crystal	symmetry	case	method	remark	result	experiment
PbF₄	#160	-	r2SCAN	-	volume 13.6 Å³ per atom	PbF4 (I4/mmm): volume 14.48 Å³/atom (diffraction)
tetragonal LiNH₂	-	-	r2SCAN	without LO-TO splitting	highest zone-center phonon 3508 cm⁻¹	highest zone-centre phonon 3324 cm⁻¹ (tetragonal lithium amide, powder, Raman microscopy)
ScRu₂Al	#225	-	PBEsol, at 300 K with vibrations	-	volume at 300 K with vibrations by PBEsol 14.65 Å³ per atom	-
NaSr₂As₂H	#156	-	r2SCAN	-	volume 25.4 Å³ per atom	-
TlCuThTeSe2	Cmcm	-	r²SCAN+rVV10	-	volume 29.4 Å³ per atom	-
Ba₂ZrTiO₆	#99	-	HSE06	-	theoretical band gap 3.98 eV	Ba2ZrTiO6 (alloy, Pm-3m): band gap 3.3 eV (diffuse reflectance)
TaMo₂S₆	#156	-	r2SCAN	-	theoretical band gap 0.00 eV	-
GaAlBr₂Cl₂	#42	-	r2SCAN	-	electronic permittivity by r2SCAN 3.34	-
Na₂CaPt	#63	-	r2SCAN	-	density 3.88 g/cm³; energy above competing phases 59 meV/atom; cohesive energy 2.91 eV/atom; states at Fermi level 0.34 per eV per atom	-
RbMg2Ta3O10	P4/mmm	-	a calculation of effective masses (r²SCAN on HSE06's structure, without spin-orbit coupling)	-	mean hole mass 1.77 mₑ; density-of-states mass of the electrons 1.66 mₑ; electron mass in the lightest direction 0.39 mₑ; electrons' distance to the next band at their edge 0.00 eV; density-of-states mass of the holes 2.25 mₑ; hole mass in the lightest direction 1.18 mₑ	-
K₂AuSb	#63	temperature: 600, doping: 19	PBEsol	-	conductivity mass with 10¹⁹ electrons per cm³ at 600 K 0.35 mₑ; complexity factor with 10¹⁹ electrons per cm³ at 600 K 1.4; peak power factor with electrons at 600 K for 10 fs along the best axis 54.7 μW/(cm K²); conductivity mass with 10¹⁹ holes per cm³ at 600 K 1.97 mₑ; complexity factor with 10¹⁹ holes per cm³ at 600 K 1.7; peak power factor with holes at 600 K for 10 fs along the best axis 45.6 μW/(cm K²)	-
Si₃AsP₂Cl₃	#157	-	r2SCAN	-	volume 24.4 Å³ per atom	-
HfAuSn	#186	-	r²SCAN, from the Fermi surface	-	mean plasma frequency 3.26 eV	-
GaSe	#164	-	a calculation of effective masses (r²SCAN on HSE06+D3's structure, without spin-orbit coupling)	-	electron mass in the lightest direction 0.15 mₑ; electron mass in the heaviest direction 0.16 mₑ; density-of-states mass of the electrons 0.15 mₑ; electrons' distance to the next band at their edge 1.35 eV; electrons' least distance to the next band, among the states near their edge 1.25 eV; distance from the electrons' edge to the other spin's 0.00 eV	GaSe (phase not stated): electron mass 1.6 m_e (along c)
Tl2SrBeI6	Cmc21	temperature: 300	Boltzmann equation in PET-MAD, on a structure that the potential relaxed and DFT didn't	-	mean width of the phonons, as a share of their frequency, at 300 K by the Boltzmann equation in a learned potential 10.0 %	-
NaBe₂(BO₃)F₂	#155	-	r2SCAN	without LO-TO splitting	highest zone-center phonon 1321 cm⁻¹	-